monoclinic LuTa₃O₉ (space group P2₁/m), interstitial fluorine atom (Fᵢ) by r²SCAN, against HSE06's band edges → E_C − E_D 2.84 eV, acceptor ionization energy 2.09 eV, deepest defect transition level, from the nearer of the VBM and CBM 2.09 eV
hexagonal Ba₃Rh(CN)₃ (space group P6₃/m) by r2SCAN → formation energy -0.74 eV per atom
rhombohedral PrAg₃Te₃ (space group R3̄) by DD-RSH-CAM (remark: 4f levels left out) → calculated smallest vertical gap relative to the band gap E_g, both from DD-RSH-CAM 0.21 eV
Ge2AsTe6 (space group C2/c), interstitial S by r²SCAN+rVV10 (remark: with one Te atom pushed out of its site, with the framework broken) → binding energy for single-S insertion -0.25 eV
orthorhombic Fe₅Ir (001) (space group Cmmm) by r2SCAN → fluorine adsorption energy calculated with the r²SCAN functional -1.489 eV
hexagonal Os (space group P6₃/mmc) by r2SCAN → average volume per atom 14.0 Å3/atom; vs experiment: volume 13.99 Å³/atom (diffraction)
Ta3C (space group R-3m), (10-14) surface by r2SCAN → work function Φ 4.44 eV
cubic Y₄Si₃ (space group I4̄3d) by LDA → average volume per atom 22.7 Å3/atom